PBEsol run on NiAuSn2 (Pmmn) finished: atomic volume = 19.6 Å³/atom
r2SCAN+SOC run on VMoPd (P4/nmm) finished: atomic volume = 14.6 Å³/atom
r2SCAN run on ordered MgAl1.5Ga0.5S2Se2 (P1) finished: atomic volume = 23.9 Å³/atom
HSE06 run on CaZn6Ge2 (P4/mmm) finished: atomic volume = 17.6 Å³/atom
PBEsol run on CaMgS2 (Pmmn) finished: atomic volume = 21.0 Å³/atom
PET-OMAD-S (machine-learned potential) run on ordered Zr1.5Ti1.5Sn (Pm) finished: atomic volume = 19.6 Å³/atom
PBEsol run on SrY2F8 (C2/m) finished: atomic volume = 13.0 Å³/atom
r2SCAN+D3(BJ)-ATM run on V5Mo4 (I4/mmm) finished: atomic volume = 14.1 Å³/atom
r2SCAN run on WInO4 (Pmmm) finished: atomic volume = 12.3 Å³/atom
r2SCAN+rVV10 run on LaCrS3 (Pnma) finished: atomic volume = 19.7 Å³/atom
r2SCAN run on RhPt2Cu2Ni3 (C2/m) finished: atomic volume = 12.4 Å³/atom
MACE-MPA-0 (machine-learned potential) run on Ir5Rh4 (Immm) finished: atomic volume = 14.3 Å³/atom
PBEsol run on Cs2ZnSnTe4 (I-42m) finished: atomic volume = 36.7 Å³/atom
r2SCAN+rVV10 run on V6MoMn (P4/mmm) finished: atomic volume = 13.0 Å³/atom
r2SCAN+SOC run on BaRuP (P4/nmm) finished: atomic volume = 27.4 Å³/atom
rVV10 run on Ca3Cu2O4Br2 (I4/mmm) finished: atomic volume = 16.2 Å³/atom
PET-OMAD-S (machine-learned potential) run on Cu2SiSeTe2 (Cmc21) finished: atomic volume = 23.7 Å³/atom
MACE-MPA-0 (machine-learned potential) run on V2FeCoPtNi3 (Imm2) finished: atomic volume = 12.2 Å³/atom
HSE06 run on Li2SrAsH (Cmcm) finished: atomic volume = 17.2 Å³/atom
PBEsol run on CuAgCdSnSe4 (C2) finished: atomic volume = 25.6 Å³/atom
HSE06 run on Co2Ge3O8 (C2/m) finished: atomic volume = 10.4 Å³/atom
PBEsol run on barium oxide (BaO) (F-43m) finished: atomic volume = 25.6 Å³/atom
HSE06 run on MgSc5CuNi5 (Cm) finished: atomic volume = 15.7 Å³/atom
PBEsol run on AuPd2InSn2 (P-3m1) finished: atomic volume = 19.4 Å³/atom
PET-OMAD-S (machine-learned potential) run on InAlBSb3 (Imm2) finished: atomic volume = 26.6 Å³/atom
HSE03 run on AgAl (Pm-3m) finished: atomic volume = 16.9 Å³/atom [measured: AgAl (R-3m): volume 17.18 Å³/atom (diffraction)]
MACE-MPA-0 (machine-learned potential) run on ordered Hf0.5Ti0.5Pd2 (Cmmm) finished: atomic volume = 16.5 Å³/atom
GAM run on Zr3Ni4Ge2Si2 (Immm) finished: atomic volume = 14.3 Å³/atom
PBEsol run on Au2CuAgIn4Te8 (Amm2) finished: atomic volume = 31.9 Å³/atom
r2SCAN run on Pd8InAl2 (C2/m) finished: atomic volume = 15.1 Å³/atom
PET-OMat-S (machine-learned potential) run on BeNaAgSiSe4 (I-4) finished: atomic volume = 23.6 Å³/atom
PBEsol run on Ca5Mg4Y (P4/mmm) finished: atomic volume = 31.3 Å³/atom